Calculated properties

B2 ScAg (space group Pm-3m), (110) surface, 4.9 Å film | PBE | γ_surf 1.11 J/m²
Y₃In₂N₅ (space group Immm) | PBE | mean atomic volume 14.0 A^3/atom
RuSi₂ (space group Fm3̄m) | PET-OMat-S (machine-learned potential) | mean atomic volume 15.3 A^3/atom
zircon-type ScPO₄, As on the P site, 1 in 6 | PBE | lattice constant a 6.701 Å | lattice parameter c 5.890 Å | mean dopant–neighbour distance over the 4 closest atoms 1.703 Å | change in average atomic volume 1.978 %
ordered Mg₀.₈Cd₀.₂O(010) surface (space group Immm), 4.4 Å film | PBEsol | avg. NN distance r_NN 2.126 Å | z_max − z_min of the slab's atomic positions 2.700 Å | smallest interatomic separation 2.087 Å
Sc₂O₃(0001) surface (space group R3̄c), 9.4 Å film | PBEsol | electron affinity 3.97 eV
wurtzite GaSb(101̄0) surface, 7.5 Å film | PBEsol | γ_surf 0.47 J/m²
3R-MoSe2 (space group R3m) | PBE+D3(BJ) | m_h* (harmonic average over directions) 0.888 m0 [experimental value: MoSe2 (P63/mmc): hole mass 0.6 m_e (monolayer, 80 K, micro-ARPES)]
VSe2 (space group P-3m1), sheet, 2 layers | rev-vdW-DF2 (remark: not the ground state) | net magnetic moment μ 0.08 μ_B/atom
monoclinic InSe, isolated sheet, 3 layers | r2SCAN+D3(BJ) | electron affinity 3.93 eV [experimental value: InSe (layered, R3m): electron affinity 4.45 eV (few layers)]
KNbO₃ (space group Pm3̄m) | PBEsol | ρ 4.722 g cm⁻³ | avg. NN distance r_NN 2.158 Å | lattice constant a 3.985 Å | average distance from K to its 8 nearest neighbors 2.818 Å [experimental value: density 4.634 g/cm³ (cubic perovskite, calculated from crystal structure), a = 4.021 Å (cubic perovskite, cubic phase, above Curie temperature)]
LuOs₂Si₂(100) surface (space group I4/mmm), 8.2 Å film | PET-OMAD-S (machine-learned potential) | γ_surf 2.47 J/m²
Ti, (0001) slab, about 9 Å thick, with Ag for the outermost Ti | WC | density of states N(E) averaged over approximately E_F ± 0.2 eV 1.081 states/eV per atom
Mo₃TaS₆Se₂ (space group P3m1), neutral missing Mo atom (site 3 of 3), 36-atom cell | LDA | density of states N(E) averaged over approximately E_F ± 0.4 eV 0.398 states/eV per atom
TiTaRu₂ (space group Fm3̄m), neutral missing Ru atom, 32-atom cell | PBE (remark: doubtful) | density of states N(E) averaged over approximately E_F ± 0.4 eV 0.666 states/eV per atom
ordered Ta₀.₇₅Nb₀.₂₅C(010) surface (space group C2/m), 7.9 Å film | PBEsol | γ_surf 3.65 J/m²
HfSnS₂Te₂ (space group Pm) | PET-OMat-S (machine-learned potential) (remark: doubtful: it includes the strain energy of another functional's geometry) | heat of formation -0.67 eV per atom
ordered In₀.₇₅Ga₀.₂₅Bi(001) surface (space group I4̄2m), 9.8 Å film | optB88-vdW (remark: doubtful) | density of states N(E) averaged over approximately E_F ± 0.2 eV 0.188 states/eV per atom
Ag2GeO3 (space group Pmmn), (100) surface, 9.1 Å film | PET-OMAD-S (machine-learned potential) | γ_surf 0.62 J/m²
4H-SiC (space group P63mc), N substituting for C (site 1 of 2), 1 in 16 | PBEsol | calculated largest energy gap near the Fermi level 1.674 eV | calculated E_LUMO − E_HOMO 0.000 eV [experimental value: undoped SiC (4H, P63mc): band gap 3.26 eV (300 K)]
VIr3 (space group I4/mmm) | PBE+rVV10L | density of states N(E) averaged over approximately E_F ± 0.2 eV 0.737 states/eV per atom | average electron speed at the Fermi level 4.165 10⁵ m/s
ordered Cd₀.₇₅Hg₀.₂₅Te₀.₇₅S₀.₂₅ (space group Cm) | SevenNet-l3i5 (machine-learned potential) | heat of formation -0.39 eV per atom
Bi₃SbS₂TeSe₃ (space group Cm), isolated sheet, 1 layer | HSE06@PBE (remark: doubtful) | ionization potential 6.25 eV
hexagonal GeO₂(0001) surface, 9.5 Å film | PBE0@PBE | electron affinity 3.80 eV